Calculated properties

With DFT (r2SCAN), we obtain for orthorhombic RuCoNi2Si8 (ruthenium cobalt nickel silicide) [Cmmm] ((001) biaxial strain, ε = +1.5%) a calculated electronic band gap of 0.00 eV.
With DFT (LDA), we obtain for hexagonal CdC6 (cadmium carbide) [P6/mmm] (remark: doubtful: the gap is so narrow that the bands may be crossed or inverted) a calculated lowest direct bandgap of 0.063 eV.
With LDA (VWN), we obtain for hexagonal ScNbSe4 (scandium niobium selenide) [P-6m2] an average DOS within approximately ±0.2 eV of the Fermi level of 1.031 states/eV per atom.
Calculations on CdHgSSe [P3m1] with Stillinger-Weber (force field) yield a V/N of 26.4 Å³/atom.
Calculations on C14 YOs2 ((0001) biaxial strain, ε = -4.5%) with PET-OMAD-S (machine-learned potential) yield a V/N of 16.8 Å³/atom.
With PET-OMat-S (machine-learned potential), we obtain for cubic Pb [Im-3m] a V/N of 31.6 Å³/atom. Experimentally, Pb (Fm-3m) has a volume of 30.33 Å³/atom (diffraction).
With DFT (LDA), we obtain for a sheet of SbI3 (+0.8% biaxial strain in its plane) an ionization potential (IP) of 6.08 eV.
With DFT (LDA), we obtain for L10 FePt [P4/mmm] (under 10 GPa pressure) a net spin moment of 1.55 μB/atom. Experimentally, FePt (P4/mmm) at ambient pressure has a net moment of 1.7 μB/atom.
With DFT (r2SCAN), we obtain for β-NaS [P63/mmc] (+3% biaxial strain in the (0001) plane) a me* of 0.65 m0.
Calculations on Ge3Ga2Te6 [R3m] (-1% biaxial strain in the (0001) plane) with rev-vdW-DF2 yield a V/N of 27.1 Å³/atom.
With PBE+D3(BJ), we obtain for trigonal InGaN2 (indium gallium nitride) [P3m1] a lowest zone-center optical phonon frequency (negative if imaginary) of 103.3 cm-1.
Calculations on orthorhombic Ga3AlAs4 (gallium aluminum arsenide) [Pmm2] ((100) biaxial strain, ε = +1%) with DFT (PBE) yield a me* of 0.03 m0.
Calculations on HfTiMo2Si4 [Pm] with LAK (remark: doubtful: it includes the strain energy of another functional's geometry) yield an E_form of -0.42 eV per atom.
With HSE06@PBE, we obtain for trigonal Cs3Sb2Cl9 [P321] (under 4 GPa pressure) a calculated electronic band gap of 2.55 eV. When Cs3Sb2Cl9 (P321) at ambient pressure is measured, the optical gap is 2.86 eV (single crystal, 295 K, UV-vis absorption edge).
With MACE-MPA-0 (machine-learned potential), we obtain for orthorhombic SnGe2SiO8 [Cmmm] an incompressibility of 212 GPa.
With DFT (PBE), we obtain for spinel CdCr2S4 [Fd-3m] ((001) biaxial strain, ε = -0.5%) a max. atomic spin moment ms of 2.716 Bohr magnetons, a strain energy of 0.297 meV/atom and an average in-plane stress (σxx + σyy)/2 (tensile > 0) of -0.488 GPa. Measurements on unstrained CdCr2S4 (normal cubic spinel, Fd-3m) find an ordered moment of 3 μB (single crystal, for Cr, 2 K, SQUID magnetometry).